First-principles data

compound; space group; system; method; result; measured
Fe3AgAl2B3; Cmcm; -; PBEsol; "elastic shear modulus 96 GPa; elastic modulus (E) 244 GPa"; -
LiSi2N3; #169; -; G0W0@r2SCAN; "calculated direct bandgap Eg,dir (G0W0 with SOC) 6.48 eV; calculated minimum direct gap minus fundamental gap from G0W0 with spin-orbit coupling 0.00 eV"; -
SrCeBiAuO6; #6; -; PBEsol; B0 100 GPa; -
Ca3CrO4; #47; -; r²SCAN; "largest atomic magnetic moment 2.51 μB; net magnetization 0.00 T; energy change from FM to the most stable non-FM ordering -351 meV per magnetic atom"; -
MgFeAs; #129; -; r²SCAN; "ρ 5.30 g/cm³; formation energy with respect to competing phases 54 meV/atom; atomisation energy per atom 3.50 eV per atom; D(EF) 0.03 per eV per atom"; -
Nb4Fe2Ge; Cmmm; double counting: fixed, bands: r2scan, kelvin: 600; r2SCAN+DMFT at 600 K with a fixed double counting, paramagnetic; "PM-state E_gap (DMFT) 0.0 eV; largest screened local moment along one axis from paramagnetic DMFT 0.80 μB; maximum root-mean-square z component of the instantaneous local moment in DMFT 1.92 μB"; -
CsK2LiGe2Si2; Pnma; start: r²SCAN; GW (G0W0@r2SCAN); calculated energy band gap 2.4 eV; -
Zr6MnTe2; #189; -; r²SCAN; "ρ 7.32 g/cm³; formation energy with respect to competing phases -10 meV/atom; atomisation energy per atom 5.20 eV per atom; D(EF) 0.59 per eV per atom"; -
LaPd2VO6; P-1; -; r²SCAN; heat of formation -2.1 eV per atom; -
LaNi2Au3Sb4; #7; -; r2SCAN+rVV10; "ρ 10.50 g/cm³; formation energy with respect to competing phases 74 meV/atom; atomisation energy per atom 4.07 eV per atom; D(EF) 0.34 per eV per atom"; -
W2B (tungsten hemiboride); #140; (312) slab; PBEsol; surface energy σ 3.7 J m-2; -
GaVO3; #33; -; r2SCAN+U; ρ 5.38 g/cm³; -
NiNb2N4; #55; -; r²SCAN; atomic volume 10 Å³/atom; -
Ir3O5; #14; -; r²SCAN; heat of formation -0.8 eV per atom; -
CrMoO3; #148; -; HSE06; heat of formation -2.0 eV per atom; -
Mo3Al4B2; #164; -; r²SCAN; heat of formation -0.2 eV per atom; -
SnIrO4; #65; -; r2SCAN+rVV10; heat of formation -1.4 eV per atom; -
Fr2SbH; #62; -; r2SCAN+rVV10; heat of formation -0.4 eV per atom; -
Lu4FeCo3C4; #115; -; r²SCAN; "largest atomic magnetic moment 1.87 μB; net magnetization 0.00 T; magnitude of the spin polarization at the Fermi level 0.00 %; energy change from FM to the most stable non-FM ordering -74 meV per magnetic atom"; -
Be9BO9N; #25; -; HSE06; calculated energy band gap 7.3 eV; -
BeO; F-43m; -; AFQMC on the volume (with the RPA's size correction and r2SCAN's curve); "AFQMC atomic volume 6.94 Å³/atom; B0 (AFQMC) 225 GPa"; BeO (P63mc): volume 6.90 Å³/atom (diffraction), bulk modulus 224 GPa (polycrystal, 293 K)
Ga16Si; #86; spin-restricted; r²SCAN; atomic volume 19 Å³/atom; -
VFe2B4; #71; -; r²SCAN; "formation energy with respect to competing phases 3 meV/atom; D(EF) 0.38 per eV per atom"; -
V3Fe5Zn2; P4/mmm; -; r²SCAN; calculated energy band gap 0.0 eV; -